Simulation summary

compound, space group, system, method, remark, result, measured
AlAs2In5P4, Cm, at the lattice parameters of Ga5AlP4As2, DFT (PBEsol), without LO-TO splitting, highest-frequency Γ mode without LO–TO splitting 522 cm^-1, -
Mg2GeSiN4, P21, -0.5% biaxial strain in the (010) plane, DFT (PBEsol), -, directionally averaged hole effective mass (harmonic mean) 1.610 m_e; strain energy 0.682 meV atom⁻¹; ⟨σ∥⟩ (tension positive) -1.857 GPa, -
S2Zr, P21/c, uniaxial strain ε = +0.75% along [001], PET-OMAD-S (machine-learned potential), -, cell volume per atom 19.9 Å^3/atom, -
Ir, -, -, r2SCAN meta-GGA, -, K0 380 GPa, bulk modulus 355 GPa
AuGaSeTe, P3m1, -, PET-MAD-S 1.6 (machine-learned potential), -, K0 50 GPa, -
GaAl4As3Sb2, R3m, -, DFT (PBEsol), -, ΔHf -0.24 eV atom⁻¹, -
AgCu2Ni, P21/m, (010)-plane biaxial strain: -3%, PET-MAD-S 1.6 (machine-learned potential), -, cell volume per atom 12.4 Å^3/atom, -
CoPdSi4, R-3m, -, MACE-MPA-0 (machine-learned potential), -, cell volume per atom 14.5 Å^3/atom, -